Calculated properties

* low-temperature 4H-MnSrO$_3$: HSE06 max. abs. magnetic moment per Mn atom (within atomic spheres) 2.55 Bohr magnetons; vs experiment: ordered moment 2.27 μB (4-layer polytype, for Mn, neutron powder diffraction)
* Li2Co(SO4)2 (space group P21/c): HSE06 max. abs. magnetic moment per Co atom (within atomic spheres) 2.67 Bohr magnetons; vs experiment: ordered moment 3.33 μB (for Co, 1.85 K, neutron powder diffraction)
* OsCs$_2$S$_4$ (space group P2$_1$/m): HSE06 max. abs. magnetic moment per Os atom (within atomic spheres) 0.78 Bohr magnetons, max. abs. magnetic moment per S atom (within atomic spheres) 0.12 Bohr magnetons
* VSe$_2$O$_6$ (space group P2$_1$/c): HSE06 max. abs. magnetic moment per V atom (within atomic spheres) 0.80 Bohr magnetons